Computed values

compound & symmetry & system & functional & remark & result & experiment \\
\hline
Nb2O5 & #2 & 8 GPa & rev-vdW-DF2 & - & computed smallest direct gap 2.294 eV & Nb2O5 (orthorhombic, Pbam) at ambient pressure: band gap 3.5 eV \\
ordered HgBeSe0.5Te1.5 & #156 & - & DFT-HSE06 & - & computed smallest direct gap 0.467 eV & - \\
Ag2PbSiO4 & #82 & - & DFT-HSE06 & - & computed smallest direct gap 2.727 eV & - \\
ordered Sn0.75Ge0.25Te & #160 & - & DFT-PBEsol & doubtful: the gap is so narrow that the bands may be crossed or inverted & computed smallest direct gap 0.083 eV & - \\
CdClI & #11 & uniaxial [001] strain of +2.4% & HSE06+D3 & - & computed smallest direct gap 3.383 eV; energy relative to the unstrained cell 1.838 meV/atom; uniaxial stress, positive in tension 0.812 GPa & - \\
YBrClI & #2 & uniaxial [010] strain of +1% & rVV10 & - & computed smallest direct gap 2.503 eV & - \\
orthorhombic inverse perovskite Sr3SiO & - & +4.5% shear deformation between [010] and [001] & DFT-HSE06 & - & computed smallest direct gap 0.837 eV & unstrained Sr3SiO (Pnma): band gap 0.84 eV (powder, diffuse reflectance) \\
In2ZrCl6 & #162 & 1.5 GPa & SCAN0 & - & computed smallest direct gap 3.533 eV & - \\
SrMoS4 & #141 & +1.5% (001) biaxial strain & GLLB-SC & - & computed smallest direct gap 2.233 eV & - \\
B5AlN4As2 & #146 & keeping the B5AlN4P2 lattice & DFT (LDA) & - & computed smallest direct gap 1.968 eV & - \\
Si2N2O & #36 & +1.2% shear deformation between [100] and [010] & TASK & - & computed smallest direct gap 7.408 eV & - \\
alpha-cristobalite GeO2 & - & +1.2% shear deformation between [100] and [001] & DD-PBE0 & - & computed smallest direct gap 7.500 eV & unstrained GeO2 (rutile, P42/mnm): band gap 4.68 eV \\